When Fe5Ga (Cmmm) is calculated with DFT-r2SCAN, the ΔEf is -0.1 eV atom⁻¹.
When Ta2VO6 (P42/mnm) is calculated with DFT-r2SCAN, the ΔEf is -3.0 eV atom⁻¹.
When BaIn6 (Cmmm) is calculated with DFT-r2SCAN, the ΔEf is -0.3 eV atom⁻¹.
We ran DFT-r2SCAN on Hf2Mo2C3 (C2/m) and found that its ΔEf is -0.6 eV atom⁻¹.
When Al8Sb7P (F-43m) is calculated with DFT-HSE06, the ΔEf is -0.3 eV atom⁻¹.
When CaGa2SnN4 (I-42m) is calculated with DFT-r2SCAN, the ΔEf is -0.5 eV atom⁻¹.
When Ti4Ir3 (P-1) is calculated with DFT-r2SCAN, the ΔEf is -0.9 eV atom⁻¹.
We ran r2SCAN+rVV10 on In2GeSe (I-42d) and found that its ΔEf is -0.3 eV atom⁻¹.
When Li4Ni3Ti3Sb2O16 (C2/m) is calculated with r2SCAN+U, the ΔEf is -2.2 eV atom⁻¹.
We ran rev-vdW-DF2 on Ag2I3Br (P21/m) and found that its ΔEf is -0.2 eV atom⁻¹.
As measured, La2WO6 (phase not stated) has a formation enthalpy of -2807 kJ/mol, or -3.233 eV/atom. We ran DFT-r2SCAN on beta-La2WO6 (P212121) and found that its ΔEf is -3.3 eV atom⁻¹.
We ran r2SCAN+rVV10 on CaSnSe2 (R-3m) and found that its ΔEf is -1.3 eV atom⁻¹.
We ran DFT-r2SCAN on Hf4BN2 (Imma) and found that its ΔEf is -1.3 eV atom⁻¹.
As measured, MnTe (P63/mmc) has a formation enthalpy of -111.3 kJ/mol (powder, 298 K, calorimetry). When MnTe (F-43m) is calculated with r2SCANh, the ΔEf is -0.7 eV atom⁻¹.
When Sc2Fe3Al (P63/mmc) is calculated with DFT-r2SCAN, the ΔEf is -0.3 eV atom⁻¹.
When Pd2PbBi (Cm) is calculated with r2SCAN+rVV10, the ΔEf is -0.3 eV atom⁻¹.
When MnCo2Ga3 (P4/mmm) is calculated with DFT-r2SCAN, the ΔEf is -0.2 eV atom⁻¹.
In experiments on Mg3P2 (Ia-3), the formation enthalpy is -464 kJ/mol (298 K). When anti-bixbyite magnesium phosphide is calculated with DFT-r2SCAN, the ΔEf is -0.8 eV atom⁻¹.
We ran r2SCAN+U on CaCo2O4 (I41/a) and found that its ΔEf is -1.8 eV atom⁻¹.
When CaPdSn3 (I4mm) (no spin) is calculated with DFT-r2SCAN, the ΔEf is -0.5 eV atom⁻¹.
We ran r2SCAN+rVV10 on BaZnOSe (P63mc) and found that its ΔEf is -2.0 eV atom⁻¹.
When TlCuMnS2 (I-4m2) is calculated with DFT-r2SCAN, the ΔEf is -0.7 eV atom⁻¹.
We ran DFT-r2SCAN on Y3ThFe8 (R3m) and found that its ΔEf is 0.0 eV atom⁻¹.
We ran DFT-r2SCAN on Si2Se (Cmcm) and found that its ΔEf is -0.2 eV atom⁻¹.
When Cd2TeSe (P-4m2) is calculated with HSE06+D3, the ΔEf is -0.6 eV atom⁻¹.
Experimentally, GaF3 (R-3c) has a formation enthalpy of -278 kcal/mol (single crystal, 298 K). When GaF3 (R-3c) is calculated with DFT-r2SCAN, the ΔEf is -2.9 eV atom⁻¹.
When CrP4 (C2/c) is calculated with DFT-r2SCAN, the ΔEf is -0.3 eV atom⁻¹.
When Tl3MnO6 (R-3) is calculated with DFT-HSE06, the ΔEf is -0.9 eV atom⁻¹.
In experiments on CrF3 (R-3c), the formation enthalpy is -1110 kJ/mol, or -2.876 eV/atom (298 K). We ran r2SCAN+U on CrF3 (R-3c) and found that its ΔEf is -3.0 eV atom⁻¹.
When Co3MnO8 (P63mc) is calculated with r2SCAN+U, the ΔEf is -1.1 eV atom⁻¹.
When Zr6Co7Al16 (Fm-3m) is calculated with DFT-PBEsol, the ΔEf is -0.6 eV atom⁻¹.
We ran DFT-r2SCAN on Fe2CoAl4 (I4/mmm) and found that its ΔEf is -0.2 eV atom⁻¹.